Simulation summary

- AuGaO2 (R-3m): r2SCAN+rVV10 volume 11.9 Å³/atom
- FeCo3AlSi (P3m1): DFT (r2SCAN) volume 11.0 Å³/atom
- rhombohedral tungsten disulfide: rev-vdW-DF2 volume 18.0 Å³/atom [lab value: volume = 17.74 Å³/atom (diffraction)]
- CuGe2P3 (Cc): r2SCAN+rVV10 volume 18.9 Å³/atom
- half-Heusler ZrPdGe: DFT (r2SCAN) volume 19.2 Å³/atom
- Fe2Pt2O7 (P2_1/c): r2SCAN+U volume 10.7 Å³/atom
- NaCl-type calcium telluride: DFT (r2SCAN) volume 32.5 Å³/atom [lab value: volume = 31.93 Å³/atom (diffraction)]
- Y2HfC2 (P-3m1): r2SCAN+D4 volume 18.2 Å³/atom
- Sc4In2O9 (P321): hybrid DFT (HSE06) volume 12.0 Å³/atom
- yttrium(III) sulfide (Pbcn): r2SCAN+rVV10 volume 24.2 Å³/atom [lab value: Y2S3 (P21/m): volume = 23.57 Å³/atom (293 K, diffraction)]
- RuVO4 (P2/c): DFT (r2SCAN) volume 11.7 Å³/atom
- KLi3Lu4Si4O16 (P1): r2SCANh volume 12.2 Å³/atom